| Formula | Space group | Case | Theory | Remark | Result | expt. |
|---|---|---|---|---|---|---|
| monoclinic Ge5Si3 | Cm, monoclinic | - | optB88-vdW | doubtful: it includes the strain energy of another functional's geometry | ΔEf 0.05 eV atom⁻¹ | - |
| orthorhombic Ca2CdAsSb | Cmc21, orthorhombic | lattice parameters set to Ca2MgAsSb values | DFT-r2SCAN | - | mean nearest-neighbor separation 2.844 Å; average distance from the Cd site to its 4 nearest neighbors 2.811 Å | - |
| orthorhombic NaLi2S9 | Imm2, orthorhombic | - | DFT-r2SCAN | - | average volume per atom 21.0 Å³ per atom | - |
| orthorhombic CaCu2 | Imma, orthorhombic | - | DFT-r2SCAN | - | DOS near EF (about ±0.2 eV) 0.369 states/eV per atom; direction-averaged Drude plasma frequency 5.073 eV; orientation-averaged ρλ product 13.82 10⁻¹⁶ Ω m² | - |
| rock-salt TiN | Fm-3m, cubic | biaxial ε∥ = -2%, (111) plane | GFN1-xTB (tight binding) | - | average volume per atom 9.0 Å³ per atom | unstrained TiN (Fm-3m): volume = 9.49 Å³/atom (diffraction) |
| monoclinic HfTi3C2 | Pm, monoclinic | - | DFT-HSE06 | - | average volume per atom 13.9 Å³ per atom | - |
| tetragonal GaNbO4 | I41md, tetragonal | - | r2SCAN+rVV10 | - | ΔEf -2.57 eV atom⁻¹ | - |
| tetragonal TaRh2Al3 | P4mm, tetragonal | - | DFT-PBEsol | - | resistivity ρ at 300 K 56.2 μΩ·cm | - |
| rhombohedral Sc2ZnAl3 | R-3m, rhombohedral | - | DFT-HSE06 | - | average volume per atom 17.8 Å³ per atom | - |
| trigonal RbLaSnBr6 | P312, trigonal | - | DFT-PBEsol | without LO-TO splitting | highest optical phonon frequency at Γ 166 cm⁻¹ | - |
| BaSr3Bi2O | Immm | - | DFT-HSE06 | - | ΔEf -1.55 eV atom⁻¹ | - |
| monoclinic SrNb2O6 | C2/m, monoclinic | - | DFT-PBEsol | - | ΔEf -2.96 eV atom⁻¹ | - |
| tetragonal AgCuTl2S4 | I-42m, tetragonal | biaxial ε∥ = +2.4%, (001) plane | DFT-r2SCAN | without LO-TO splitting | highest optical phonon frequency at Γ 284 cm⁻¹ | - |
| CuAgAl2O4 | I-4 | - | r2SCAN+D3(BJ)-ATM | doubtful: the gap is so narrow that the bands may be crossed or inverted | computed band gap 0.03 eV | - |
| hexagonal MgHf2B6 | P6/mmm, hexagonal | - | r2SCAN+SOC | - | ΔEf -0.75 eV atom⁻¹ | - |
| monoclinic K2NiF2Br2 | C2/m, monoclinic | - | DFT-r2SCAN | - | ΔEf -2.11 eV atom⁻¹ | - |